Computed values

compound & space group & functional & shear modulus μ [GPa] & modulus of elasticity in tension [GPa] & expt. \\
\hline
tetragonal As4In2SiZn & I-42m & r2SCAN+rVV10 & 35 & 91 & - \\
orthorhombic AgSr & Pnma & DFT (r2SCAN) & 14 & 37 & - \\
tetragonal InKTe2 & I4/mcm & DFT (r2SCAN) & 12 & 29 & - \\
RbCuF5 & P4/mmm & DFT (r2SCAN) & 19 & 47 & - \\
tetragonal CaNNiSi & P4/nmm & DFT (r2SCAN) & 64 & 165 & - \\
hexagonal Ti3Zr4 & P6_3/m & DFT (r2SCAN) & 19 & 53 & - \\
orthorhombic AlCNSi & Pmn2_1 & r2SCAN+rVV10 & 160 & 386 & - \\
tetragonal Be2CuGaS4 & I-42m & DFT (r2SCAN) & 52 & 131 & - \\
tetragonal AsLa4Te7 & P-4m2 & r2SCAN+rVV10 & 32 & 81 & - \\
orthorhombic Al9La3Li2 & Immm & DFT (r2SCAN) & 48 & 114 & - \\
UPt & Cmcm & DFT (r2SCAN) & 31 & 84 & - \\
hexagonal AgLa3S7Si & P6_3 & r2SCAN+rVV10 & 36 & 91 & - \\
monoclinic ordered IrSb0.125As2.875 & Pm & DFT (r2SCAN) & 95 & 233 & - \\
tetragonal Al8Fe4Zr & I4/mmm & DFT (r2SCAN) & 95 & 229 & - \\
cubic C4SnTi3 & Pm-3m & DFT (r2SCAN) & 164 & 400 & - \\
monoclinic Rb2Se5Ti2 & C2/m & r2SCAN+rVV10 & 12 & 31 & - \\
NdNiGa & Pnma & DFT (r2SCAN) & 32 & 86 & - \\
CaNiO6Si2 clinopyroxene & - & r2SCAN+U & 70 & 176 & - \\
BaGa4Se7 & Pc & DFT (r2SCAN) & 15 & 39 & Young's modulus 57.6 GPa (single crystal, 289.85 K, nanoindentation) \\
orthorhombic Sb3SeY4 & Cmmm & DFT-PBEsol & 42 & 104 & - \\
orthorhombic B2W3 & Fddd & DFT (r2SCAN) & 209 & 519 & - \\
tetragonal IrMnO4 & I4_1md & DFT (r2SCAN) & 112 & 294 & - \\
monoclinic manganese phosphorus trisulfide & C2/m & r2SCAN+rVV10 & 19 & 48 & - \\
monoclinic Ca2CuGe2 & C2/m & r2SCAN+rVV10 & 46 & 112 & - \\
LaAgSb2 & P4/nmm & r2SCAN+rVV10 & 35 & 90 & - \\
monoclinic I3LiMn & C2/m & r2SCAN+rVV10 & 6 & 16 & - \\
tetragonal Cu2Pd & I4/mmm & DFT (r2SCAN) & 44 & 123 & - \\
RuIrSb4C6O6F26 & P1 & r2SCAN+rVV10 & 6 & 16 & - \\
monoclinic Li2Mg & C2/m & r2SCAN+rVV10 & 8 & 21 & - \\
tetragonal rubidium uranate & I4/mmm & DFT (r2SCAN) & 27 & 70 & - \\
monoclinic K2O4SrZn2 & C2/m & DFT (r2SCAN) & 28 & 73 & - \\
tetragonal B2CaRu2 & I4/mmm & DFT (r2SCAN) & 48 & 126 & - \\